DFT results

Co$_{\mathrm{i}}$ in InGaO$_{2}$ [No. 166] was studied in r2SCAN, where its relaxation volume of one Co interstitial equals 19.7 Å^3 and its change in the cell's net magnetic moment due to a single cobalt interstitial equals 1.71 μ_B. Within r2SCAN, Gd$_{3}$Al$_{2}$ [No. 136] is found to have a bulk modulus K of 59 GPa. Within r2SCAN, FeCo$_{4}$Ni$_{7}$ [No. 2] is found to have a magnetic moment of 1.28 μB/atom. Be$_{2}$Sn$_{2}$AsP$_{3}$ [No. 5] was studied in DD-r²SCANH with spin-orbit coupling, where its offset of the lowest direct gap above the band gap computed with DD-r²SCANH equals 0.17 eV. Pr$_{2}$Ni$_{5}$B$_{4}$(001) surface [No. 12] was studied in the study of adsorption in HSE06 (starting from r²SCAN's structures), where its HSE06-calculated chlorine adsorption energy ΔE_Cl equals -2.67 eV. SrCu2O2 [I41/amd] was studied in r²SCAN+U, where its mean atomic volume equals 14.5 A^3/atom. Sc5SbTe4 [I4/m] was studied in RPBE, where its E$_{ads}$(H) from RPBE equals 0.15 eV. Within a Pourbaix diagram (r²SCAN, with tabulated energies of ions and oxides), C15 HfW$_{2}$ [No. 227] (pH: 7) is found to have an aqueous decomposition free energy ΔG$_{pbx}$ at 1.23 V and pH 7 of 9.06 eV/atom, a mole fraction of constituent elements other than O and H leached or evolved as gas at 1.23 V, pH 7 of 67 % and a volume ratio of oxygen-containing solid products to the parent phase at pH 7 and 1.23 V of 0.6. BiCuTe$_{2}$ [No. 62] was studied in HSE06, where its calculated minimum direct energy gap equals 1.10 eV and its calculated E$_{gap}$ with SO coupling equals 0.41 eV. Within r2SCAN, Sc$_{4}$AsSe$_{4}$ [No. 87] is found to have a mean atomic volume of 22.5 A^3/atom. Within r²SCAN+rVV10, a neutral Te vacancy in Cd4MnTe5 [I-4] is found to have a change in net magnetic moment per vacancy of 0.00 μ_B. Cu2HgSiS4 [Pmn21] was studied in r2SCAN, where its optical dielectric constant calculated with r2SCAN equals 8.07.